Calculated properties

PbLaNi2S6 (space group Fm-3m, cubic) was studied in DFT (r2SCAN), where its theoretical band gap equals 0.00 eV.

Within GW (G0W0@PBE), SnSSe (space group P-3m1, trigonal) (ε_biax = +1.5% in the (0001) plane) is found to have a theoretical band gap of 1.20 eV. In experiments on SnSSe (alloy, P-3m1), the band gap is 1.59 eV (nanostructure, diffuse reflectance).

AlAg (space group P4/nmm) (on the lattice of AlCu) was studied in DFT (LDA), where its theoretical band gap equals 0.00 eV.

monoclinic Ag3VO4 was studied in DFT (LDA), where its theoretical band gap equals 0.90 eV.

B3Sb2As (space group Imm2, orthorhombic) (ε_biax = +1.5% in the (001) plane) was studied in TASK, where its theoretical band gap equals 0.85 eV.

Sb2PI (space group P3m1, trigonal) was studied in r2SCAN+rVV10, where its theoretical band gap equals 0.00 eV.

Within WC, ZrBrCl (space group P4/nmm) (on the lattice of TiBrCl) is found to have a theoretical band gap of 0.00 eV.

ScGe2SbS5 (space group P3m1, trigonal) was studied in DFT (r2SCAN), where its theoretical band gap equals 0.91 eV.

Ga3N2P (space group P63mc, hexagonal) (at a pressure of 3 GPa) was studied in DFT (PBEsol), where its theoretical band gap equals 0.00 eV.

ordered PbSe0.25Te0.75 (space group R-3m, rhombohedral) (+1.5% strain applied along the [11-20] axis) was studied in hybrid DFT (HSE06), where its theoretical band gap equals 1.09 eV.

AuGaSeTe (space group P-3m1, trigonal) was studied in DFT (LDA), where its theoretical band gap equals 0.00 eV.

Within DFT (r2SCAN), Ag10Cu2Sn3Sb (space group Pm) is found to have a theoretical band gap of 0.00 eV.

Hf2ZrSnO8 (space group I-42m, tetragonal) was studied in AM05, where its theoretical band gap equals 3.74 eV.

Within PBE0@PBE, InGa3PAs3 (space group Pm, monoclinic) is found to have a theoretical band gap of 1.63 eV.

Within HSE06@PBE, an atomically thin sheet of GeSSe is found to have a theoretical band gap of 0.71 eV.

ZrTiCo2Bi2 (space group P-4m2, tetragonal) (same cell size and shape as ZrTiCo2Sb2) was studied in GW (G0W0@PBE), where its theoretical band gap equals 1.06 eV.